Crystal; Space group; Case; Theory; Remark; Result; measured
Sb2S3; -; freestanding sheet; DFT (PBEsol); doubtful: the k-points may have missed a band edge, or a crossing of bands; harmonic mean of the directional hole effective masses 2.204 m_e; -
CuHgSBr; Pmma; +3% biaxial strain in the (100) plane; DFT-LDA; doubtful: it relaxed to a cell whose proportions differ from the given one's by over 8%; "energy difference ΔE with respect to the unstrained lattice 6.336 meV per atom; mean in-plane normal stress in the tension-positive convention 1.460 GPa"; -
Zr3Ge3N8; P-6; -; PET-OMAD-S+D3(BJ) (machine-learned potential); without LO-TO splitting; maximum zone-center phonon frequency (no LO-TO splitting) 867 cm^-1; -
ScInSi2O7; C2; -; SevenNet-0 (machine-learned potential); -; "G_VRH 60.96 GPa; E_VRH 161.1 GPa"; -
Ba2ZrPbO6; P4/mmm; +1% uniaxial strain along [001]; r2SCAN meta-GGA; doubtful; harmonic mean of the directional hole effective masses 0.595 m_e; -
KI; Pm-3m; -; PBEsol+SOC; doubtful; harmonic mean of the directional hole effective masses 0.857 m_e; -
Ge2SnSiO8; Pm; +1% biaxial strain in the (001) plane; rigid-ion Morse (force field); -; "energy difference ΔE with respect to the unstrained lattice 2.679 meV per atom; mean in-plane normal stress in the tension-positive convention 4.379 GPa"; -
ReSbBr; P-6m2; -; DFT-LDA; -; magnetization M 0.1 μB/atom; -
Pt3CoSi4; P21/m; +2% biaxial strain in the (010) plane; DFT (PBEsol); -; mean atomic volume 14 Å3/atom; -
HfNbCN; R3m; -; DFT (PBEsol); -; "density 10.97 g/cm^3; mean nearest-neighbour (NN) spacing 2.228 Å; unit-cell edge length a 3.164 Å; lattice constant c 15.58 Å; average nearest-neighbor distance at the 6-coordinate Hf site 2.248 Å"; -
LiAu2Sb2; I4/mmm; at 0.5 GPa; DFT (PBEsol); -; density of states N(E) averaged over approximately E_F ± 0.2 eV 0.290 states/eV per atom; -
ScGaAlN3; Imm2; -; DFT (PBEsol); -; harmonic mean of the directional hole effective masses 0.490 m_e; -
WMo2N3; P-6m2; -2% uniaxial strain along [0001]; DFT (PBEsol); -; mean ε_trans 0.589 %; -
YAlGe; Cmcm; -; SevenNet-l3i5 (machine-learned potential); -; mean atomic volume 21 Å3/atom; volume = 20.31 Å³/atom (diffraction)
MoAsF; R3m; +2.25% uniaxial strain along [1-100], other dimensions held; GW (G0W0 from PBE); -; computed energy gap 1.5 eV; -
WHfS4; P3m1; on the lattice of WHfSe4; r²SCAN+rVV10; -; density of states N(E) averaged over approximately E_F ± 0.2 eV 0.268 states/eV per atom; -
ZrWGe2; P-6m2; -; r2SCAN meta-GGA; -; mean atomic volume 19 Å3/atom; -
Ni7Ag2Cu19; P4/mmm; -; DFT (PBE); -; largest single-site spin moment (m_max) 0.000 μB; -
ReTe2; P63/mmc; -; PET-OMat-S (machine-learned potential); doubtful: it includes the strain energy of another functional's geometry; formation energy 0.2 eV atom⁻¹; -
AgFe2F7; C2/c; -; PBE+U; -; largest single-site spin moment (m_max) 4.400 μB; -
Al2CS; R3m; +1% uniaxial strain along [1-100]; DFT (PBE); -; lowest optical phonon frequency at Γ (imaginary shown as negative) 145.7 cm^-1; -
NiPbS2; P-3m1; -; RPBE; doubtful: it includes the strain energy of another functional's geometry; formation energy -0.1 eV atom⁻¹; -
MgTi11Si8; P4/m; -; DFT (PBE); -; mean atomic volume 15 Å3/atom; -
ordered Ga0.5Al0.5Sb; Cm; -2% biaxial strain in the (001) plane; AM05; -; mean atomic volume 23 Å3/atom; -
Bi3AsO7; P-1; -; DFT (PBE); -; harmonic mean of the directional hole effective masses 1.917 m_e; -
Ti2Nb3CrN6; P3m1; -; WC; -; "density of states N(E) averaged over approximately E_F ± 0.4 eV 0.416 states/eV per atom; spin polarization P close to the Fermi level -1.79 %; largest single-site spin moment (m_max) 2.177 μB"; -
ScInO3; R3c; -; GW (G0W0 from PBE); -; computed minimum direct band gap 4.247 eV; -
LiAlTe2; R-3m; -; DFT (PBE); -; "c44 17.80 GPa; Poisson's ratio (Hill) 0.224; v_L (polycrystal) 3.780 km s⁻¹; isotropic aggregate V_S 2.253 km s⁻¹; Debye temperature (elastic) 255.0 K"; -
Co3NiTi4; Im-3m; -; DFT (PBE); -; magnetization M 0.3 μB/atom; -
cubic perovskite KZnF3; -; -2% uniaxial strain along [001]; DFT (PBEsol); -; m_e* 0.44 m_e; -
stannite-type Cu2CdSiTe4; -; -; DFT (PBEsol); -; "unit-cell edge length a 6.084 Å; lattice constant c 11.77 Å; density 5.932 g/cm^3; mean nearest-neighbour (NN) spacing 2.577 Å; shortest Cd–neighbor distance in the first coordination shell 2.807 Å; longest Cd–neighbour distance in the first coordination sphere 2.807 Å"; a = 6.12, c = 11.79 Å (tetragonal), density = 5.8811 g/cm³ (tetragonal, calculated from X-ray cell)
In3BN4; P3m1; -; SCAN; -; mean atomic volume 13 Å3/atom; -